Simulation summary

When Ge2As2Te5 [P-3m1] is calculated with r2SCAN+rVV10, the atomic volume is 27 A^3/atom.
When tetragonal MnHgCoF$_6$ [P4$_2$nm, tetragonal] is calculated with PBE+U, the atomic volume is 14 A^3/atom.
When hexagonal Dy$_3$Li$_3$Si$_2$Ge [P$\bar{6}$2m, hexagonal] is calculated with MACE-MPA-0 (machine-learned potential), the wavenumber of the lowest-lying optical phonon at the Brillouin zone centre (negative if imaginary) is 70.24 cm^-1.
We ran r2SCAN meta-GGA on Co7PdNi2 [P3m1] and found that its net magnetic moment μ is 1.5 μB/atom.
When rhombohedral SbGaS$_3$ [R3m, rhombohedral] is calculated with PET-OMAD-S+D3(BJ) (machine-learned potential), the E$_{form}$ is -0.5 eV/atom.
We ran PBEsol+D3(BJ) on KLaO2 [P63/mmc] (at 10 GPa) and found that its atomic volume is 16 A^3/atom. In experiments on KLaO2 (R-3m) at ambient pressure, the volume is 18.49 Å³/atom (diffraction).
We ran DFT-LDA on tetragonal CuAuSn [I4/mmm, tetragonal] and found that its density of states N(E) averaged over approximately E$_F$ ± 0.2 eV is 0.302 states/eV per atom.
We ran TM on cubic MoMnRuZn [F$\bar{4}$3m, cubic] (in the MoMnFeZn lattice) and found that its density of states N(E) averaged over approximately E$_F$ ± 0.2 eV is 0.741 states/eV per atom, its average Fermi velocity is 2.487 10⁵ m/s, its spin polarisation in the vicinity of the Fermi level is -77.98 % and its largest local magnetic moment (spin contribution) is 0.975 μB.
When monoclinic PtSeS [Pm, monoclinic] (Pm ordering, 50% unlike pairs) is calculated with HSE06+D3, the atomic volume is 20 A^3/atom.
When cubic TiRh$_7$ [Fm$\bar{3}$m, cubic] (ε$_{biax}$ = -1% in the (110) plane) is calculated with r2SCAN+SOC, the atomic volume is 14 A^3/atom.
We ran DFT (PBEsol) on tetragonal RuIn$_3$ [P4$_2$/mnm, tetragonal] (uniaxial [100] strain of -2.4%) (remark: doubtful: the gap is so narrow that the bands may be crossed or inverted) and found that its theoretical lowest direct bandgap is 0.630 eV.
We ran DFT (PBEsol) on orthorhombic V$_2$O$_5$ [Pbam, orthorhombic] (in the Ta$_2$O$_5$ lattice) and found that its theoretical band gap E$_g$ is 0.7 eV. In the lab, unstrained V2O5 (Pmmn) shows an optical gap of 2.31 eV (powder, diffuse reflectance).
When L12 YPt$_3$ is calculated with rev-vdW-DF2, the wavenumber of the lowest-lying optical phonon at the Brillouin zone centre (negative if imaginary) is 119.7 cm^-1.
We ran r2SCAN+rVV10 on orthorhombic PbHg$_4$SeTe$_4$ [Imm2, orthorhombic] and found that its theoretical lowest direct bandgap is 0.807 eV.
We ran DFT (PBEsol) on tetragonal Tl$_2$TeO$_4$ [I4/mmm, tetragonal] and found that its volumetric mass density is 8.837 g/cm3, its average nearest-neighbour interatomic distance is 2.181 Å, its unit cell dimension a is 3.957 Å and its avg. NN distance at the Tl site (9 neighbors) is 2.960 Å. In experiments on Tl2TeO4 (phase not stated), the density is 6.76 g/cm³ (291 K).
We ran DFT (PBEsol) on rhombohedral InGa$_6$As$_7$ [R3m, rhombohedral] and found that its E$_{form}$ is -0.3 eV/atom.
When tetragonal Ta$_2$RuCo [P4/mmm, tetragonal] (under 4 GPa pressure) is calculated with SCAN, the net magnetic moment μ is 0.0 μB/atom.
When FeCoPt [P63/mmc] (at 6 GPa) is calculated with DFT (PBEsol), the atomic volume is 12 A^3/atom.
When Co4VGe [Pmc21] is calculated with PET-OMat-S (machine-learned potential), the polycrystalline shear modulus in the Voigt-Reuss-Hill approximation is 77.13 GPa, the Young's modulus (Voigt–Reuss–Hill average) is 204.2 GPa, the ν$_{VRH}$ is 0.324, the polycrystalline longitudinal sound velocity is 5.814 km/s, the transverse acoustic velocity v$_T$ in polycrystalline form is 2.967 km/s and the θ$_D$^el is 440.4 K.
When tetragonal ZrPt$_2$Ni [I4/mmm, tetragonal] is calculated with HSE06 hybrid DFT, the theoretical band gap E$_g$ is 0.0 eV.
We ran r2SCAN meta-GGA on tetragonal Ni$_2$AgAl$_4$ [I4mm, tetragonal] and found that its theoretical band gap E$_g$ is 0.0 eV.
When tetragonal ZrTiO$_4$ [P$\bar{4}$2$_1$m, tetragonal] (+2% [001] uniaxial strain, lateral dimensions fixed) is calculated with GW (G₀W₀@r2SCAN), the theoretical band gap E$_g$ is 3.8 eV. Experimentally, unstrained ZrTiO4 (alloy, Pbcn) has a band gap of 3.65 eV (diffuse reflectance at room temperature).
We ran BEEF-vdW on orthorhombic Co$_2$Ni$_2$SnSi [Pmc2$_1$, orthorhombic] and found that its net magnetic moment μ is 0.2 μB/atom.
We ran DFT (PBEsol) on tetragonal CoNiP [P4/nmm, tetragonal] and found that its single-crystal elastic constant C33 is 474.2 GPa, its single-crystal elastic constant C44 is 91.75 GPa, its ν$_{VRH}$ is 0.325, its polycrystalline longitudinal sound velocity is 6.865 km/s, its transverse acoustic velocity v$_T$ in polycrystalline form is 3.499 km/s and its θ$_D$^el is 532.4 K.